{"compound": "KNbO3", "space_group": "Amm2", "system": "+2.25% shear strain between [001] and [100]", "experiment": "unstrained KNbO3 (orthorhombic perovskite, Amm2): highest zone-centre phonon = 602 cm⁻¹ (ceramic, 300 K, Raman scattering)", "method": "r2SCAN+D3(BJ)-ATM", "remark": "without LO-TO splitting", "highest zone-center phonon [cm⁻¹]": 604}
{"compound": "magnesium orthosilicate", "space_group": "Cmc2_1", "experiment": "Mg2SiO4 (Fd-3m): highest zone-centre phonon = 834 cm⁻¹ (Raman)", "method": "GGA-PBEsol", "remark": "without LO-TO splitting", "highest zone-center phonon [cm⁻¹]": 875}